First-principles data

Crystal & Symmetry & System & experimental value & Theory & Remark & Result \\
\hline
MnBiS2Cl & Pnma & - & a = 9.502, b = 3.88, c = 12.305 Å (diffraction, on the paper's own axes) & HSE06 & not the ground state & lattice parameter along the a axis 9.533 Å; lattice constant b 3.890 Å; lattice parameter c 12.46 Å; crystal density 5.225 g/cm^3; mean NN distance 2.562 Å; shortest nearest-neighbor distance 2.554 Å \\
La3Au2 & No. 69 & - & - & MACE-MPA-0 (machine-learned potential) & - & bulk modulus K 47 GPa \\
Mg2Pd3Sn2(11-20) surface & No. 160 & 4.5 Å film & - & PET-OMat-S (machine-learned potential) & - & specific surface energy 0.83 J/m² \\
Ti3Nb2Al2 & R-3m & neutral Nb-on-Ti antisite (next to 6 Al, 2 Nb and 6 Ti), 28-atom cell & - & LAK & - & D(E) averaged from about 0.4 eV below to about 0.4 eV above EF 0.911 states/eV per atom \\
V2Co2Zn(100) surface & No. 127 & 10.1 Å film & - & PBEsol & - & D(E) averaged from about 0.2 eV below to about 0.2 eV above EF 1.032 states/eV per atom; spin polarisation near the Fermi level 17.37 %; largest on-site spin moment 1.095 μB \\
Ba5NbN4F2 & Amm2 & C substituting for N (4-fold site), 1 in 16 & - & r2SCAN & - & D(E) averaged from about 0.4 eV below to about 0.4 eV above EF 0.183 states/eV per atom \\
Y3Ag2In & No. 123 & - & - & PBEsol & - & D(E) averaged from about 0.2 eV below to about 0.2 eV above EF 0.743 states/eV per atom \\
SrMgZn2Ge2(11-20) surface & No. 164 & 4.3 Å film & - & LDA & - & E_vac − EF 3.78 eV \\
Nb3MoN4 & No. 187 & neutral Va_N (next to 3 Mo and 3 Nb), 32-atom cell, from the pure elements & - & HSE06 & doubtful: it includes the strain energy of another functional's geometry & formation enthalpy 0.90 eV \\
Ni7Zn3 & C2/m & Al substituting for Ni (site 2 of 4), 7.14% Al & - & PBEsol & - & lattice parameter along the a axis 12.79 Å; lattice constant b 3.549 Å; lattice parameter c 5.044 Å; average nearest-neighbor distance at the 12-coordinate dopant site 2.528 Å; ΔV_atom/V_atom 1.510 % \\
BaRh2Cd & Pmmn & - & - & PBEsol & - & D(E) averaged from about 0.4 eV below to about 0.4 eV above EF 0.903 states/eV per atom \\
MgLa3AlS7 & P63 & Cl substituting for S (site 3 of 3), 1 in 14 & - & r2SCAN & - & energy of substitution 0.90 eV \\
Ca3Ga2Ge2(010) surface & No. 71 & 11.1 Å film & - & r2SCAN & - & D(E) averaged from about 0.2 eV below to about 0.2 eV above EF 0.373 states/eV per atom \\
Ba3AlSn2O9 & No. 164 & neutral Va_Sn, 30-atom cell & - & r2SCAN & - & average outward movement of the atoms coordinating the defect site 0.187 Å; largest displacement of a host atom 0.263 Å \\
VIr6Rh & P4/mmm & Mn substituting for Ir (next to 8 Ir and 4 Rh), 1 in 24 & - & PBEsol & - & energy of substitution -0.24 eV \\
Ta3NbW4 & No. 47 & Cr_Nb, 1 in 4 & - & PBEsol & - & D(E) averaged from about 0.4 eV below to about 0.4 eV above EF 0.684 states/eV per atom \\